DFT results

At the DFT (r2SCAN) level, the (10-10) surface of TiCoGe in P63mc (10.3 Å film) shows a γ_surf of 2.5 J m⁻². According to DFT (r2SCAN), ScCo₄Sn₂Ge₄(0 0 1) in I-42m (12.4 Å film) has a mean density of states in a window of roughly ±0.2 eV centred on E_F of 0.553 states/eV per atom. At the DFT (PBEsol) level, Nb incorporated on the Ta sublattice (next to 6 Ir, 5 Si and 4 Ta) in ZrTa₃Ir₄Si₄ in Pm (1 in 6) shows a ΔE_sub of -0.2 eV. Experiment gives InP (P63mc) a band gap of 1.42 eV (nanostructure, 300 K, photoluminescence). According to DFT (LDA), Hg incorporated on the In sublattice in wurtzite InP in P6₃mc (1 in 24) has a calculated widest band gap in the vicinity of the Fermi level of 0.349 eV and a calculated energy of the lowest unoccupied state relative to the highest occupied state of 0.000 eV. At the hybrid DFT (HSE06) level, ZnHfN₂ in P3m1 shows a calculated band gap E_g of 3.4 eV. At the v2-sregTM level, a (10-10) film of CrPdP (about 11 Å thick) shows a total magnetic moment per atom of 1.1 μ_B/atom. According to SevenNet-l3i5 (machine-learned potential), Pt3Pd3Ge2Si in P-6 has a ΔH_f of -0.6 eV per atom. At the mBEEF level, K incorporated on the La sublattice in Ba₂LaTaO₆ in R-3 (1 in 4) (remark: doubtful: it includes the strain energy of another functional's geometry) shows a ΔE_sub of 9.1 eV. At the DFT (r2SCAN) level, S substituting for Te (site 1 of 4) in Cd6HgSe3Te4 in Imm2 (1 in 8) shows a ΔE_sub of -0.5 eV. According to DFT (PBEsol), Rh₅Ni₄(0 0 1) in I4/mmm (7.3 Å film) (remark: doubtful) has a total magnetic moment per atom of 0.3 μ_B/atom. When CdC4N2H4Cl2 (C2/m) is measured, the volume is 12.78 Å³/atom (295 K, diffraction). At the DFT (r2SCAN) level, CdC₄N₂H₄Cl₂ in C2/m shows a volume per atom of 13 A^3/atom. According to hybrid DFT (HSE06), the (010) surface of ScIn2N3 in Immm (4.6 Å film) has a calculated band gap E_g of 1.5 eV. At the DFT (PBEsol) level, S incorporated on the P sublattice in La₂Pd₅P₂ in P4/mmm (1 in 8) shows a mean density of states in a window of roughly ±0.4 eV centred on E_F of 0.331 states/eV per atom. At the hybrid DFT (HSE06) level, the (100) surface of MoGeSi in P4/nmm (8.5 Å film) (remark: doubtful: it includes the strain energy of another functional's geometry) shows a γ_surf of 2.3 J m⁻². According to hybrid DFT (HSE06), the (001) surface of AuSn in Pnma (8.3 Å film) has a mean density of states in a window of roughly ±0.4 eV centred on E_F of 0.357 states/eV per atom. At the DFT (r2SCAN) level, a neutral Ti-on-Hf antisite in ordered Hf₀.₅Ti₀.₅N in P6₃/mmc (32-atom cell, from the pure elements) (remark: doubtful) shows an E_form of 0.1 eV. At the SCAN+rVV10 level, GaAl₅N₃As₃ in P1 shows a mean density of states in a window of roughly ±0.4 eV centred on E_F of 0.150 states/eV per atom. According to rev-vdW-DF2, Se incorporated on the N sublattice in Hf₆N₂O in P-31m (1 in 6) has a mean density of states in a window of roughly ±0.4 eV centred on E_F of 0.612 states/eV per atom. According to r2SCAN+SOC, a neutral vacancy on the W sublattice (site 3 of 6) in ZrTaW₁₄ in Cmmm (32-atom cell, from the pure elements) (remark: doubtful: it includes the strain energy of another functional's geometry) has an E_form of 3.3 eV. At the HSE03 level, the (100) surface of SrPd2GaSi in P4/nmm (8.6 Å film) (remark: doubtful: it includes the strain energy of another functional's geometry) shows a γ_surf of 0.9 J m⁻². According to DFT (r2SCAN), a neutral Zr-on-Mg antisite (14-fold site) in Mg₃ZrCu₄ in R-3m (32-atom cell) has a mean density of states in a window of roughly ±0.4 eV centred on E_F of 0.454 states/eV per atom. At the PET-OMAD-S (machine-learned potential) level, Cd₃Zn₃S₂Te₃Se in Pm shows a bulk modulus B_0 of 51 GPa. According to MS-PBEl, Mn₂Au₃Al in P4mm (remark: doubtful: it includes the strain energy of another functional's geometry) has a ΔH_f of -0.3 eV per atom. According to r2SCAN+D3(BJ)-ATM, a neutral vacancy on the O sublattice (next to 1 Ca and 3 In) in CaIn₅O₈ in F-43m (56-atom cell) has a mean density of states in a window of roughly ±0.4 eV centred on E_F of 0.096 states/eV per atom.